We ran r2SCAN on LaPt2Al2 (space group I4/mmm) and found that its enthalpy of formation is -1.21 eV atom⁻¹.
When a vanadium atom occupying a tin lattice site in As4 Be2 Ge1 Sn1 (space group I-4, No. 82) is calculated with r²SCAN, against HSE06's band edges, the acceptor ionization energy is 0.19 eV and the distance of the deepest charge transition level from the closer band edge is 0.19 eV.
When Hf3Zr5N2 (hafnium zirconium nitride) (space group Ibam, No. 72) is calculated with r2SCAN, the surface energy of the most stable facet and termination in the N-rich limit is 1.57 J m-2 and the electron work function for the energetically most favorable surface orientation and termination in the nitrogen-rich limit is 3.72 eV.
We ran RPBE on the (10-1) facet of Ta2S3 (tantalum sulfide) (space group P21/m, No. 11) and found that its H adsorption energy (RPBE) is 0.28 eV, its S adsorption energy (RPBE) is -0.01 eV and its RPBE adsorption energy of H relative to that of S is 0.29 eV.
We ran r²SCAN+rVV10 on As2 Ba1 Se4 (space group P21/c, No. 14) and found that its incompressibility is 28 GPa.
We ran r2SCAN on SrGaAs (strontium gallium arsenide) (space group Pnma, No. 62) and found that its G-modulus is 28 GPa and its Young's modulus of elasticity is 69 GPa.
When intermetallic Ca5Ni3 (space group I4/mcm, No. 140) is calculated with revTPSS, the enthalpy of formation is 0.06 eV atom⁻¹.
When Ba6CeO8 (barium cerium oxide) (space group Fm-3m, No. 225) is calculated with r2SCAN, the net magnetization is 0.00 μB per atom.
We ran G0W0@r²SCAN (with r²SCAN's spin-orbit coupling added) on Sc4SeS5 (space group C2/m) and found that its calculated G0W0+SOC direct band gap is 1.49 eV and its calculated energy of the minimum direct gap above E_g in G₀W₀ with SO coupling is 0.00 eV.
We ran r2SCAN on CaYZn10 (space group Pmmm) and found that its atomic volume is 16.8 Å^3/atom.
When intermetallic FeCo6 (space group C2/m, No. 12) is calculated with r2SCAN, the elongation of the Wulff shape is 1.01, the equilibrium crystal shape (ECS) flatness is 1, the surface energy weighted by Wulff facet area fractions is 2.56 J m-2, the nanoparticle formation energy (size 5 nm) is 0.168 eV atom⁻¹ and the particle sphericity from the Wulff construction is 0.95.
When As2 Se2 Te1 (space group C2/m, No. 12) is calculated with r²SCAN+rVV10, the net magnetization is 0.00 μB per atom.
We ran HSE06 on In2Sn2O7 (indium tin oxide) (space group Fd-3m, No. 227) and found that its net magnetization is 0.00 μB per atom.
We ran r2SCAN on interstitial H in ZnSiSb2 (space group I-42d) and found that its relaxation volume of one H interstitial is 2.4 Å3 and its change in total cell magnetisation on addition of one hydrogen atom is 0.00 Bohr magnetons.
When (NH4)2C4O6N8·2H2O (space group P-1, No. 2) is calculated with r²SCAN+rVV10, the enthalpy of formation is -0.35 eV atom⁻¹.
We ran r²SCAN+rVV10 on intermetallic Nb3WMo (space group C2/m, No. 12) and found that its calculated E_gap is 0.00 eV.
When intermetallic Ta4Co5 (space group I4/mmm, No. 139) is calculated with r2SCAN, the G-modulus is 87 GPa and the Young's modulus of elasticity is 231 GPa.
When AlSn15O32 (space group Fmmm) is calculated with PBEsol, the incompressibility is 190 GPa.
When the (100) surface of Fe3Ni6Ga (space group P21/m) is calculated with r2SCAN, the work function is 4.33 eV.
We ran HSE06 on InAlS3 (indium aluminum sulfide) (space group P61, No. 169) and found that its calculated E_gap is 3.48 eV.
We ran r2SCAN on TaPt3 (space group P63/mmc) and found that its net magnetization is 0.00 μB per atom.
We ran r2SCAN on As1 La1 S1 (space group Pnma, No. 62) and found that its theoretical density is 5.66 g/cm3, its decomposition energy ΔE_d (compound minus competing phases) is -90 meV atom⁻¹, its cohesion energy is 5.15 eV atom⁻¹ and its density of states at the Fermi level is 0.00 per eV per atom.
We ran PBEsol ΔSCF, scaled to measurement on norsethite BaMg(CO3)2 (space group R-3c, No. 167) and found that its estimated E_abs (Ce³⁺, lowest 4f→5d) is 3.93 eV.
We ran r²SCAN+rVV10 on InTe (indium telluride) (space group P63/mmc, No. 194) and found that its enthalpy of formation is -0.44 eV atom⁻¹. In the lab, InTe (I4/mcm) shows a formation enthalpy of -17.2 kcal/mol (298 K).